Calculated properties

crystal	space group	system	method	remark	result	lab value
NbW2C2N	P3m1, #156	(0001)-plane biaxial strain: +3%	PET-OMat-S (machine-learned potential)	-	atomic volume 11.3 A^3/atom	-
YGa4N5	R-3m, #166	-	PET-OMat-S (machine-learned potential)	-	atomic volume 10.8 A^3/atom	-
hexagonal Laves phase ZrOs2	-	ε_biax = +2.4% in the (0001) plane, all other strains zero	DFT (PBEsol)	-	density of states N(E) averaged over approximately E_F ± 0.4 eV 0.964 states/eV per atom; strain energy per atom 36.99 meV/atom; mean in-plane stress (negative in compression) 13.96 GPa	-
Cu2InGaO4	P2/m	-	PW91	-	computed minimum direct energy gap 0.646 eV	-
Cd2SnMgS4	Pmm2, #25	-	DFT (PBE)	-	harmonic average of the effective mass of holes over crystal directions 0.893 mₑ	-
TiTaSi4	F222	-4.5% biaxial strain in the (001) plane	SevenNet-l3i5 (machine-learned potential)	-	atomic volume 13.6 A^3/atom	-
diantimony triselenide	Pnma, #62	+3% uniaxial strain parallel to [010]	HSE06@PBE	-	computed minimum direct energy gap 1.150 eV	unstrained Sb2Se3 (Pnma): smallest direct gap = 1.22 eV
T′-phase neodymium copper oxide	-	sheared by +5.4% between the [100] and [001] axes	DFT (PBE)	-	mean nearest-neighbor separation 2.165 angstrom; shortest bond length from O to its first coordination sphere 1.976 angstrom; maximum distance from O to its first-shell neighbors 2.354 angstrom	-
scandium(III) nitride	P63/mmc, #194	initial structure: P63/mmc	DFT (PBE)	-	E_form -1.66 eV/atom	ScN (Fm-3m): formation enthalpy = -75 kcal/mol (298 K)
Hf3Ta2WN6	P-6, #174	+2.4% uniaxial strain parallel to [1-100]	DFT (PBE)	-	atomic volume 12.0 A^3/atom	-
NbWSe4	-	nanosheet	MACE-MPA-0 (machine-learned potential)	-	mean in-plane stiffness (2D Young's modulus) 100.9 N/m	-
Na2Hf3Cl8	R3m	-	GLLB-SC	-	harmonic average of the effective mass of holes over crystal directions 2.190 mₑ	-
VPtTe4	P2/m, #10	-	DFT-LDA	-	density of states N(E) averaged over approximately E_F ± 0.2 eV 0.665 states/eV per atom; spin polarization P close to the Fermi level 44.91 %; largest local spin magnetic moment μ_spin 1.433 μB	-
LiAuSb	F-43m, #216	-	DFT (PBE)	-	atomic volume 22.2 A^3/atom	-
ZnHgS2	P-4m2, #115	-	Stillinger-Weber (force field)	-	atomic volume 22.3 A^3/atom	-
ReCu2Cl6	R-3	-	r2SCAN+rVV10	not the ground state	E_form -0.79 eV/atom	-
cubic Laves phase ZrNi2	-	P = 3 GPa	DFT (PBEsol)	-	atomic volume 13.3 A^3/atom	ZrNi2 (Fd-3m) at ambient pressure: volume = 13.78 Å³/atom (diffraction)
EuAgBi	P63/mmc, #194	-	PET-OMat-S (machine-learned potential)	-	atomic volume 29.1 A^3/atom	volume = 27.94 Å³/atom (diffraction)
Zn2GaIn3O8	R-3m, #166	(0001)-plane biaxial strain: -1.2%	r2SCAN meta-GGA	-	strain energy per atom 3.461 meV/atom; mean in-plane stress (negative in compression) -3.674 GPa	-
Ba3ZrSn2O9	Pmm2, #25	using the Ba3ZrTi2O9 cell parameters	r2SCAN meta-GGA	doubtful	harmonic average of the effective mass of holes over crystal directions 1.200 mₑ	-
Co6HfZr2Si6	C2/m	-	CHGNet 0.3.0 (machine-learned potential)	-	atomic volume 13.5 A^3/atom	-
monoclinic hafnium(IV) oxide	P21/c, #14	-	r2SCAN meta-GGA	-	computed minimum direct energy gap 4.326 eV	smallest direct gap = 5.61 eV (monoclinic, powder, 300 K, diffuse reflectance)
NbWS4	-	nanosheet	r2SCAN meta-GGA	-	work function φ 6.03 eV	-
Ca3PBi	Pmm2, #25	-	DFT-LDA	-	density of states N(E) averaged over approximately E_F ± 0.2 eV 0.367 states/eV per atom	-